## CsHO<sub>4</sub>SiSr (space group P2<sub>1</sub>)
r²SCANh results
volume: 17.9 Å3/atom

## wurtzite-stannite Cu<sub>2</sub>MgS<sub>4</sub>Si
r²SCAN+rVV10 results
volume: 18.4 Å3/atom
measured: volume 18.83 Å³/atom (293 K, diffraction)

## GaSSc<sub>3</sub> (space group Pnma)
DFT (r2SCAN) results
volume: 19.9 Å3/atom

## AlCo<sub>3</sub>Si<sub>5</sub> (space group C2/c)
DFT (r2SCAN) results
volume: 12.9 Å3/atom